Calculated properties

crystal  space group  case  functional  result  experimental value
Ti6Ir7Al16  No. 225  Mn substitutional on Ir (Mn_Ir) (site 1 of 2), 1/7 substitution  r2SCAN  average DOS within approximately ±0.4 eV of the Fermi level 0.482 states/eV per atom; degree of spin polarisation around E_F -22.81 %; total spin moment per cell 4.065 Bohr magnetons; maximum site-projected spin moment 2.745 Bohr magnetons  -
δ-WN  P-6m2  -  PET-MAD-S 1.6 (machine-learned potential)  bulk modulus K 350 GPa  bulk modulus 383 GPa